Computed values

ThZr2O6 (space group C2/m, #12), lattice fixed to that of ThTi2O6 by DFT (PBEsol) (remark: without LO-TO splitting) → highest-frequency Γ mode without LO–TO splitting 799 cm-1
ThOs2B2 (space group Fddd, #70) by SevenNet-l3i5 (machine-learned potential) (remark: without LO-TO splitting) → highest-frequency Γ mode without LO–TO splitting 801 cm-1
Ti2Ta2Ru5Al (space group Amm2, #38) by MACE-MPA-0 (machine-learned potential) (remark: without LO-TO splitting) → highest-frequency Γ mode without LO–TO splitting 313 cm-1
Sr2ZrTiO6 (space group Amm2) by MACE-MPA-0 (machine-learned potential) (remark: without LO-TO splitting) → highest-frequency Γ mode without LO–TO splitting 770 cm-1
RbPbI2Br (space group P4/mmm), at 4 GPa by DFT (PBEsol) (remark: without LO-TO splitting) → highest-frequency Γ mode without LO–TO splitting 173 cm-1
cubic double perovskite Ba2YTaO6 by PET-OMAD-S (machine-learned potential) (remark: without LO-TO splitting) → highest-frequency Γ mode without LO–TO splitting 806 cm-1
half-Heusler YPdBi (space group F-43m), +2% uniaxial strain along [110] by DFT (PBE) (remark: without LO-TO splitting) → highest-frequency Γ mode without LO–TO splitting 152 cm-1
CdTe by MS2 (remark: without LO-TO splitting) → highest-frequency Γ mode without LO–TO splitting 138 cm-1; vs measured: highest zone-centre phonon = 141 cm⁻¹ (Raman scattering)
Pb2HfTiO6 (space group Pmm2, #25), +1% isotropic strain within the (001) plane by PET-MAD-S 1.6 (machine-learned potential) (remark: without LO-TO splitting) → highest-frequency Γ mode without LO–TO splitting 698 cm-1
SrPbTi2O6 (space group P4/mmm, #123), (001) plane strained biaxially by +2.25%, remaining dimensions unchanged by DFT (PBEsol) (remark: without LO-TO splitting) → highest-frequency Γ mode without LO–TO splitting 708 cm-1
TlGaPAs (space group Pmm2, #25) by DFT (PBEsol) (remark: without LO-TO splitting) → highest-frequency Γ mode without LO–TO splitting 311 cm-1
NiSi2 (space group Fm-3m, #225) by DFT (PBEsol) (remark: without LO-TO splitting) → highest-frequency Γ mode without LO–TO splitting 330 cm-1
rock-salt ScP by DFT (PBE) (remark: without LO-TO splitting) → highest-frequency Γ mode without LO–TO splitting 302 cm-1
SnCd2ZnO4 (space group P3m1, #156) by PET-OMat-S (machine-learned potential) (remark: without LO-TO splitting) → highest-frequency Γ mode without LO–TO splitting 489 cm-1
CdHgSTe (space group Pmm2) by DFT (PBE) (remark: without LO-TO splitting) → highest-frequency Γ mode without LO–TO splitting 220 cm-1
Sr3Zr3In2C2 (space group P-4m2, #115) by PET-OMat-S (machine-learned potential) (remark: without LO-TO splitting) → highest-frequency Γ mode without LO–TO splitting 539 cm-1
beta-Si3N4 (space group P63/m, #176), -0.8% isotropic strain within the (10-10) plane by DFT (PBEsol) (remark: without LO-TO splitting) → highest-frequency Γ mode without LO–TO splitting 1054 cm-1; vs measured: unstrained Si3N4 (beta, P63/m): highest zone-centre phonon = 1045 cm⁻¹ (ceramic, 300 K, micro-Raman)
rutile TiO2, +1.5% isotropic strain within the (001) plane by r2SCAN meta-GGA (remark: without LO-TO splitting) → highest-frequency Γ mode without LO–TO splitting 783 cm-1; vs measured: unstrained TiO2 (rutile, P42/mnm): highest zone-centre phonon = 826 cm⁻¹ (single crystal, B2g mode)
CoTe (space group P63/mmc, #194), +1.5% isotropic strain within the (0001) plane by MACE-MPA-0 (machine-learned potential) (remark: without LO-TO splitting) → highest-frequency Γ mode without LO–TO splitting 220 cm-1
Hf2VTiSi4 (space group Pm, #6) by SevenNet-0 (machine-learned potential) (remark: without LO-TO splitting) → highest-frequency Γ mode without LO–TO splitting 428 cm-1
BSc2N3 (space group P3m1, #156) by MACE-MPA-0 (machine-learned potential) (remark: without LO-TO splitting) → highest-frequency Γ mode without LO–TO splitting 999 cm-1
MgPbS2 (space group R3m, #160) by PET-MAD-S 1.6 (machine-learned potential) (remark: without LO-TO splitting) → highest-frequency Γ mode without LO–TO splitting 331 cm-1
Ba7CaPb8O24 (space group Pm-3m, #221) by SevenNet-l3i5+D3(BJ) (machine-learned potential) (remark: without LO-TO splitting) → highest-frequency Γ mode without LO–TO splitting 603 cm-1
rock-salt InN, lattice fixed to that of HfN by DFT (PBEsol) (remark: without LO-TO splitting) → highest-frequency Γ mode without LO–TO splitting 381 cm-1; vs measured: InN (F-43m): highest zone-centre phonon = 457 cm⁻¹ (film, Raman scattering)
Hg2ZnTe3 (space group Imm2, #44), +0.75% isotropic strain within the (010) plane by PET-OMAD-S+D3(BJ) (machine-learned potential) (remark: without LO-TO splitting) → highest-frequency Γ mode without LO–TO splitting 188 cm-1
ZrN (space group P63/mmc, #194), +2.25% isotropic strain within the (10-10) plane by r2SCAN meta-GGA (remark: without LO-TO splitting) → highest-frequency Γ mode without LO–TO splitting 573 cm-1
InAlMgO4 (space group R3m) by DFT (PBE) (remark: without LO-TO splitting) → highest-frequency Γ mode without LO–TO splitting 683 cm-1
orthorhombic LaCrO3, lattice fixed to that of YCrO3 by SevenNet-l3i5 (machine-learned potential) (remark: without LO-TO splitting) → highest-frequency Γ mode without LO–TO splitting 775 cm-1
SiGe7 (space group Amm2, #38), -1% strain applied along the [010] axis by PET-MAD-S 1.6 (machine-learned potential) (remark: without LO-TO splitting) → highest-frequency Γ mode without LO–TO splitting 380 cm-1
AlPS4 (space group I222, #23) by DFT-LDA (remark: doubtful: it relaxed to a cell whose proportions differ from the given one's by over 8%; without LO-TO splitting) → highest-frequency Γ mode without LO–TO splitting 582 cm-1
InBNSb (space group P3m1, #156) by vdW-DF-C09 (remark: without LO-TO splitting) → highest-frequency Γ mode without LO–TO splitting 842 cm-1
Sb2SeTe2, 2D sheet, both in-plane lattice constants changed by +0.75% by DFT-LDA (remark: without LO-TO splitting) → highest-frequency Γ mode without LO–TO splitting 185 cm-1